1. In₂Al₃As₄Sb in Cm: DFT (PBEsol) average volume per atom 26.1 Å³/atom
2. RbLi₂H₃ in P3̄m1: MACE-MPA-0 (machine-learned potential) average volume per atom 13.1 Å³/atom
3. Hg3Mg3Se4S2 in Cm: DFT (PBEsol) average volume per atom 26.3 Å³/atom
4. PdNiGe in P4/nmm: DFT (PBE) average volume per atom 13.9 Å³/atom
5. InAl₃GaSb₅ in Pm: DFT (PBEsol) average volume per atom 30.2 Å³/atom
6. Al₂Ga₂P₃As in Amm2: PET-MAD-S 1.6+D3(BJ) (machine-learned potential) average volume per atom 20.7 Å³/atom
7. BiSbTe₃ in Immm: DFT (PBE) average volume per atom 33.2 Å³/atom
8. Zn₂SnO₄ in Pbam: MACE-MPA-0 (machine-learned potential) average volume per atom 12.1 Å³/atom
9. Mg2Ge3O8 in C2/m: rigid-ion Morse (force field) average volume per atom 10.6 Å³/atom
10. AlNbO₄ in Pbcn: SevenNet-0 (machine-learned potential) average volume per atom 10.4 Å³/atom
11. AsPS₃ in P2₁/c: PET-OMat-S+D3(BJ) (machine-learned potential) average volume per atom 21.8 Å³/atom
12. CrSBr in Pmmn: rVV10 average volume per atom 22.5 Å³/atom
13. wurtzite AlAs in P63mc: PET-MAD-S 1.6 (machine-learned potential) average volume per atom 22.9 Å³/atom; vs observed: AlAs (F-43m): volume 22.67 Å³/atom (diffraction)
14. TaCrN₂ in P6̄: DFT (PBEsol) average volume per atom 10.1 Å³/atom
15. NbPSe in C2/m: PET-MAD-S 1.6 (machine-learned potential) average volume per atom 17.4 Å³/atom; vs observed: NbPSe (Immm): volume 17.15 Å³/atom (diffraction)
16. In₆AlGaP₂Sb₆ in Imm2: WC average volume per atom 31.1 Å³/atom
17. Fe₃Ni₅ in P2/m: EAM (force field) average volume per atom 11.1 Å³/atom
18. ScGaAl6N8 in F-43m: MACE-MPA-0 (machine-learned potential) average volume per atom 11.3 Å³/atom
19. Ga₂AlAsSb₂ in Imm2: r2SCAN meta-GGA average volume per atom 26.9 Å³/atom
20. YSi₂TaO₈ in I4̄: SevenNet-0 (machine-learned potential) average volume per atom 10.2 Å³/atom
21. HfZrCN in P4/mmm: DFT (PBE) average volume per atom 12.4 Å³/atom
22. wurtzite ZnS in P6₃mc: vdW-DF2 average volume per atom 22.2 Å³/atom; vs observed: volume 19.81 Å³/atom (diffraction)
23. GeSi3O8 in P2/m: SevenNet-0 (machine-learned potential) average volume per atom 8.4 Å³/atom
24. Cu3Au-type Ag₃Au: EAM (force field) average volume per atom 16.8 Å³/atom
25. rock-salt RbH in Fm-3m: WC average volume per atom 26.1 Å³/atom; vs observed: volume 27.50 Å³/atom (diffraction)
26. PdAsBr in P212121: PET-MAD-S 1.6 (machine-learned potential) average volume per atom 22.3 Å³/atom
27. Ba₂SrTi₃O₉ in Cmmm: DFT (PBE) average volume per atom 12.8 Å³/atom
28. CdZnTeSe in R3m: DFT (PBEsol) average volume per atom 28.1 Å³/atom
29. Ge3Sn2SiN8 in Pm: PET-MAD-S 1.6 (machine-learned potential) average volume per atom 13.3 Å³/atom
30. RuCoAl in I4mm: DFT (PBEsol) average volume per atom 12.4 Å³/atom
31. V₆GeSi in Pm3̄: PET-OMat-S (machine-learned potential) average volume per atom 13.3 Å³/atom
32. FeCoSi₄ in R3̄m: SevenNet-l3i5 (machine-learned potential) average volume per atom 12.9 Å³/atom